Computed values

Crystal & Space group & System & experiment & Method & Remark & Result \\
\hline
Sn (elemental tin) & P6₃/mmc, hexagonal & - & - & PET-OMat-S (machine-learned potential) & - & lowest zone-center optical phonon frequency (negative if imaginary) 22.56 1/cm \\
ordered HgS₀.₈Se₀.₂ & I-4m2, tetragonal & - & - & GGA-PBEsol & - & lowest zone-center optical phonon frequency (negative if imaginary) 18.59 1/cm \\
tin silicide (SnSi₅) & P3m1, trigonal & biaxially strained by -2.4% in the (0001) plane & - & GFN1-xTB (tight binding) & - & lowest zone-center optical phonon frequency (negative if imaginary) 47.93 1/cm \\
ordered Sn₀.₅Si₀.₅O₂ & Pnc2, orthorhombic & - & - & MACE-MPA-0 (machine-learned potential) & - & lowest zone-center optical phonon frequency (negative if imaginary) 141.7 1/cm \\
Sr2FeSeO6 & Fm-3m & - & - & PET-OMat-S (machine-learned potential) & - & lowest zone-center optical phonon frequency (negative if imaginary) -105.4 1/cm \\
AlBN₂ & - & atomically thin sheet & - & r²SCAN & - & lowest zone-center optical phonon frequency (negative if imaginary) 195.8 1/cm \\
In4TeSe2S & P3m1 & - & - & PBE+D4 & - & lowest zone-center optical phonon frequency (negative if imaginary) 18.88 1/cm \\
potassium sodium silver oxide (KNa₂AgO₂) & I4mm, tetragonal & - & - & GGA-PBE & - & lowest zone-center optical phonon frequency (negative if imaginary) 72.82 1/cm \\
lithium sodium antimonide (Li₂NaSb) & Fm-3m, cubic & in the Li₂NaBi lattice & - & SCAN & doubtful & lowest zone-center optical phonon frequency (negative if imaginary) 146.5 1/cm \\
AlGaBN₃ & P3m1, trigonal & at a pressure of 2.5 GPa & - & GGA-PBEsol & - & lowest zone-center optical phonon frequency (negative if imaginary) 137.5 1/cm \\
titanium vanadium oxide (TiVO₄) & Pnc2, orthorhombic & - & - & PET-OMat-S (machine-learned potential) & - & lowest zone-center optical phonon frequency (negative if imaginary) -412.9 1/cm \\
WMoSe4 & Pmmn & - & - & MACE-MPA-0+D3(BJ) (machine-learned potential) & - & lowest zone-center optical phonon frequency (negative if imaginary) 21.72 1/cm \\
antifluorite dilithium oxide & - & biaxially strained by +1.2% in the (001) plane & unstrained Li2O (Fm-3m): electronic permittivity 2.68 (infrared reflectivity), refractive index 1.64 (at 590 nm) & GGA-PBE & - & lowest zone-center optical phonon frequency (negative if imaginary) 413.7 1/cm; average high-frequency dielectric constant 2.931; zero-frequency electronic refractive index (directional average) 1.712; Δn (ne − no) 0.003 \\
ordered Cd₀.₅Zn₀.₅Te & P3m1, trigonal & biaxially strained by +3% in the (0001) plane, cell otherwise fixed & - & LDA & - & lowest zone-center optical phonon frequency (negative if imaginary) 37.47 1/cm \\
trigonal elemental selenium & P3₂21, trigonal & biaxially strained by +1% in the (0001) plane, cell otherwise fixed & - & PBE+D3(BJ) & - & lowest zone-center optical phonon frequency (negative if imaginary) 121.0 1/cm \\
wurtzite gallium(III) antimonide & - & strained +1.12% in shear between [1-100] and [11-20] & - & GGA-PBEsol & - & lowest zone-center optical phonon frequency (negative if imaginary) 35.62 1/cm \\
Sn2GePb & Pmm2 & - & - & GGA-PBE & - & lowest zone-center optical phonon frequency (negative if imaginary) 31.24 1/cm \\
SnO2 & P3221 & - & SnO2 (P42/mnm): refractive index 2 (at 589 nm); SnO2 (rutile, P42/mnm): electronic permittivity 4 & LDA & - & lowest zone-center optical phonon frequency (negative if imaginary) 106.2 1/cm; average high-frequency dielectric constant 4.448; zero-frequency electronic refractive index (directional average) 2.109 \\
strontium iron platinum oxide (Sr₂FePtO₆) & P4/mmm, tetragonal & - & - & PET-OMat-S (machine-learned potential) & - & lowest zone-center optical phonon frequency (negative if imaginary) -262.1 1/cm \\
ordered Ga₀.₅Al₀.₅As₀.₅Sb₀.₅ & Pmm2, orthorhombic & biaxially strained by -3% in the (001) plane & - & GGA-PBEsol & - & lowest zone-center optical phonon frequency (negative if imaginary) 58.98 1/cm \\
CdZn3S3Se & P3m1 & +4.5% biaxial strain in the (0001) plane, other dimensions held & - & GGA-PBEsol & - & lowest zone-center optical phonon frequency (negative if imaginary) 42.39 1/cm \\
GeSb₂S₄ & R3m, rhombohedral & - & - & r2SCAN+rVV10 & - & lowest zone-center optical phonon frequency (negative if imaginary) 40.88 1/cm \\
rhombohedral graphite (carbon) & - & biaxially strained by -0.75% in the (0001) plane & - & rev-vdW-DF2 & - & lowest zone-center optical phonon frequency (negative if imaginary) 853.5 1/cm \\
Pd₃PtGe₂Ga₂ & Pm, monoclinic & - & - & SevenNet-l3i5 (machine-learned potential) & - & lowest zone-center optical phonon frequency (negative if imaginary) 59.23 1/cm \\